Computed values

At the LAK level, magnesium metastannate (space group Pm-3m) shows a shear modulus (Hill average) of 78.28 GPa, a Young's modulus (Hill average) of 204.3 GPa, an elastic constant C11 of 321.2 GPa, an elastic constant C12 of 101.1 GPa and an elastic constant C44 of 62.15 GPa. According to GW (G0W0@PBE), α-gallium fluoride has a theoretical smallest direct gap of 8.468 eV. Measurements on it find a band gap of 9.6 eV (rhombohedral). According to PBE, Mg4HfN4 (space group P-43m) (remark: without LO-TO splitting) has a top optical phonon of 658 cm-1. At the PBEsol level, an atomically thin sheet of MoW3S2Se6 shows a lattice constant a of 6.479 Å, a lattice constant b of 11.21 Å, a mean distance to the nearest neighbour of 2.458 Å, a height between the outermost atoms of 3.395 Å, a shortest distance from S to its first shell of neighbours of 2.396 Å and a longest distance from S to its first shell of neighbours of 2.404 Å. According to PBEsol, an atomically thin sheet of Bi4Te3Se3 has an ionization energy of 5.68 eV. At the LDA level, MnTe (space group Fm-3m) (at 3 GPa) shows a density of states within about 0.2 eV of the Fermi level of 0.888 states/eV per atom, a mean Fermi velocity of 5.002 10⁵ m/s, a spin polarisation near the Fermi level of -46.91 %, a largest spin moment on one atom of 3.558 μB and an enthalpy relative to the zinc blende structure of -277.3 meV/atom. As measured, MnTe (P63/mmc) at ambient pressure has an ordered moment of 4.35 μB (single crystal, for Mn, single-crystal neutron diffraction at 90 K). At the SCAN level, Pb5STe4 (space group I4/mmm) (P = 1.5 GPa) shows a hole mass (harmonic mean over directions) of 0.114 m_e. At the PBE level, an atomically thin sheet of niobium disulfide (using the HfS2 cell parameters) shows a theoretical band gap of 0.00 eV. According to PBE+U, Li4Fe5Sb3O16 (space group P1) has an energy of formation of -1.92 eV/atom. According to PET-OMat-S (machine-learned potential), MgCdNF (space group P3m1) (+3% biaxial strain in the (0001) plane, other dimensions held) (remark: without LO-TO splitting) has a top optical phonon of 530 cm-1. At the PBE+D3(BJ) level, Au2AgIn2 (space group P3m1) (P = 4 GPa) shows a change in volume of -4.846 %. According to PBE, CdZnS2 (space group R3m) (biaxially strained by -2% in the (0001) plane) has an energy relative to the unstrained cell of 6.755 meV/atom and a mean in-plane stress, positive in tension of -2.277 GPa. At the PBEsol level, hcp nickel (under biaxial strain of +3% in the (0001) plane, other dimensions fixed) shows a mean distance to the nearest neighbour of 2.479 Å, a shortest distance from Ni to its first shell of neighbours of 2.479 Å and a longest distance from Ni to its first shell of neighbours of 2.520 Å. According to LDA, Mo4Se3 (space group R-3m) has a volume of 16.6 Å³/atom. At the PBEsol level, ScBi2FeO6 (space group R3) (+6.75% shear strain between [11-20] and [0001]) (remark: not the ground state) shows a mean distance to the nearest neighbour of 2.039 Å, a shortest distance from Bi to its first shell of neighbours of 2.232 Å and a longest distance from Bi to its first shell of neighbours of 2.596 Å. According to PBE, LiAg2 (space group P2/m) has a density of states within about 0.2 eV of the Fermi level of 0.250 states/eV per atom. At the PBE level, Sr2Fe2O5 (space group Ima2) (spins alternating (100) planes) (remark: doubtful) shows a volume of 13.7 Å³/atom. As measured, Sr2Fe2O5 (Ima2) has a volume of 13.57 Å³/atom (diffraction). According to TPSS, ScIn3O6 (space group R32) (38% unlike-species pairs, R32 ordering) (remark: doubtful: it includes the strain energy of another functional's geometry) has an energy of formation of -2.10 eV/atom. According to PBE, CoZrP2 (space group P4/nmm) has a lowest optical phonon at the zone centre (negative if imaginary) of 96.40 cm⁻¹. According to PBEsol, an atomically thin sheet of TiSn2Se6 (uniaxially strained by +3% along a shortest lattice vector) has an electron affinity of 5.77 eV. According to PBEsol, Hf5CuSn3 (space group P6_3/mcm) (P = 2 GPa) has a volume of 19.6 Å³/atom. At the HSE06@PBE level, CdSnO2 (space group P4mm) (on the lattice of MgSnO2) shows a theoretical band gap of 1.00 eV. According to EAM (force field), Co10Pd5Ni (space group Pm) (under uniaxial strain of -1% in the [001] direction) has a volume of 12.4 Å³/atom. According to LDA, Au4InGa (space group C2) has a density of states within about 0.2 eV of the Fermi level of 0.292 states/eV per atom.